formula  space group  system  experimental value  functional  result
CoPd3  P63/mmc  -  -  r²SCAN  volume 14 Å³/atom
CdCu2GeO4  P2/m, #10  -  -  r²SCAN with independent particles and HSE06's gap, at long wavelengths  long-wave birefringence by independent particles 0.196; long-wave refractive index by independent particles 2.18
spinel Al2MgS4  -  -  -  G₀W₀@r²SCAN, with spin-orbit coupling where it matters, at 300 K  density-of-states mass of the holes by G0W0 7.21 mₑ
BrF2Sb  P2_1/c, #14  -  -  r²SCAN+D4  volume 24 Å³/atom
Cu6KNaS4  R-3m, #166  -  -  r²SCAN, of the electrons alone, at long wavelengths  refractive index 2.467; birefringence 0.706
bismutocolumbite (BiNbO4)  -  ISPIN = 1  BiNbO4 (Pnna): optical gap = 3.08 eV (at an unstated temperature, by diffuse reflectance, on a polycrystal)  HSE06  theoretical band gap 4.4 eV
Cu4Pd5Sm  Cmmm, #65  -  -  r²SCAN  energy of formation -0.4 eV/atom
NiO3Sr  C2/m, #12  temperature: 600, bands: hse06, carriers: electrons, doping: 19  -  strained cells' levels (r²SCAN, without spin-orbit coupling)  electrons' deformation potential 0.9 eV
6H-GaP  P6_3mc, #186  temperature: 300, bands: hse06, carriers: holes, doping: 19  GaP (phase not stated): hole mobility = 150 cm²/(V s) (298 K, intrinsic, nominal value)  AMSET (r²SCAN's bands fitted to HSE06's, with spin-orbit coupling)  mobility of holes at 300 K by AMSET 212 cm²/(V s); mobility of holes at 300 K by AMSET along the second-best axis 235 cm²/(V s); share of polar phonons in the pure crystal's scattering of holes at 300 K 86 %; rate at which polar phonons scatter holes in the pure crystal at 300 K 10.6 per ps; mobility with 10¹⁹ holes per cm³ at 300 K by AMSET 100 cm²/(V s); conductivity with 10¹⁹ holes per cm³ at 300 K by AMSET 160 S/cm
ZnTiN2  P3m1  (11-20) surface  -  r²SCAN  surface energy 1.4 J/m2
CrCuO2  R-3m, #166  temperature: 300, grain: 20  -  Boltzmann equation in the hybrid HSE06  mean width of the phonons, as a share of their frequency, at 300 K by the Boltzmann equation in HSE06 0.58 %; share of the lattice thermal conductivity that is tunnelling between modes at 300 K by the Boltzmann equation in HSE06 0.20 %
CuO4VZn  R3, #146  temperature: 300  -  PBEsol  lattice thermal conductivity in its best direction at 300 K by the Boltzmann equation in PBEsol 1.02 W/(m K); mean lattice thermal conductivity with one isotope of each element at 300 K by the Boltzmann equation in PBEsol 0.79 W/(m K); share of the heat-carrying phonons' scattering that is by four-phonon collisions at 300 K by the Boltzmann equation in PBEsol 20.0 %; free path beyond which half of the heat is carried at 300 K by the Boltzmann equation in PBEsol 9.7 nm; lattice thermal conductivity along a at 300 K by the Boltzmann equation in PBEsol 0.68 W/(m K); lattice thermal conductivity along b at 300 K by the Boltzmann equation in PBEsol 0.68 W/(m K)